Simulation summary

* SnPb$_2$Mg$_2$S$_5$ (space group R3m), +1.2% strain applied along the [0001] axis: PBEsol wavenumber of the lowest-lying optical phonon at the Brillouin zone centre (negative if imaginary) 37.12 cm⁻¹
* CoV (space group Pm-3m): HSE06 V/N 12.3 A^3/atom
* zinc-blende GaSb, (111) in-plane biaxial strain of +0.8%: r2SCAN unit-cell edge length a 6.157 Å, D$_{calc}$ 5.449 g cm⁻³, mean nearest-neighbour (NN) spacing 2.657 Å, shortest Sb–X distance (X in the first shell) 2.657 Å, distance from antimony to the furthest atom in its first coordination sphere 2.669 Å, relative change in the (111) interplanar spacing -0.350 % [lab value: unstrained GaSb (F-43m): density = 5.6137 g/cm³ (single crystal, 298 K); unstrained GaSb (zincblende, F-43m): a = 6.096 Å (298 K)]
* rock-salt PbSe (space group Fm-3m), (110) in-plane biaxial strain of -2.4%: LDA V/N 26.7 A^3/atom [lab value: unstrained PbSe (Fm-3m): volume = 28.45 Å³/atom (120 K, diffraction)]
* NaS (space group C2/m): vdW-DF-cx theoretical bandgap energy 1.25 eV
* GaIr$_2$Ta (space group I4/mmm): PET-OMat-S (machine-learned potential) polycrystalline shear modulus in the Voigt-Reuss-Hill approximation 74.25 GPa, Hill Young's modulus E$_H$ 202.5 GPa, elastic modulus C$_{11}$ 299.0 GPa, elastic modulus C$_{12}$ 249.0 GPa, elastic modulus C$_{13}$ 182.6 GPa, elastic modulus C$_{33}$ 405.9 GPa
* TiLa$_2$MgO$_6$ (space group C2/m), +2.4% strain applied along the [001] axis: r2SCAN+D3(BJ) ε$_s$ 35.1 [lab value: unstrained TiLa2MgO6 (P21/c): static permittivity = 29 (ceramic, microwave frequency)]
* FrMnCl3 (space group P63/mmc): r2SCAN (remark: not the ground state) magnetic moment 1.00 μ_B/atom
* Ba2IrNiO6 (space group I4/mmm), on the lattice of Sr2IrNiO6: r2SCAN wavenumber of the lowest-lying optical phonon at the Brillouin zone centre (negative if imaginary) 138.2 cm⁻¹
* ZrNa$_2$K$_2$S$_3$Se (space group Cm): PET-OMat-S (machine-learned potential) V/N 36.1 A^3/atom
* TlCu$_4$Ca (space group F-43m): mBEEF V/N 15.9 A^3/atom
* NaCs$_2$AsCl$_6$ (space group Fm-3m): LDA ω$_{max}$(Γ) of the simulation cell 291.3 cm⁻¹